{"compound": "ThOs2", "space_group": "Fd-3m, cubic", "method": "PET-OMat-S (machine-learned potential)", "volume per atom [Å3/atom]": 19, "experimental value": "volume 19.13 Å³/atom (diffraction)"}
{"compound": "Mg2OsH6", "space_group": "Fm-3m, cubic", "system": "+1% biaxial strain in the (111) plane", "method": "DFT (PBEsol)", "volume per atom [Å3/atom]": 8}
{"compound": "WReS2Se2", "space_group": "Pm", "method": "PBE+D3(BJ)", "volume per atom [Å3/atom]": 19}
{"compound": "ZrTi3Si8", "space_group": "Amm2, orthorhombic", "method": "DFT (PBE)", "volume per atom [Å3/atom]": 15}